optB86b-vdW run on CsInTe₂ (C2/c) finished: atomic volume = 43.0 Å³ per atom; vs experimental value: volume = 42.56 Å³/atom (293 K, diffraction)
revPBE run on full-Heusler Co₂MnSn finished: atomic volume = 13.7 Å³ per atom; vs experimental value: volume = 13.57 Å³/atom (diffraction)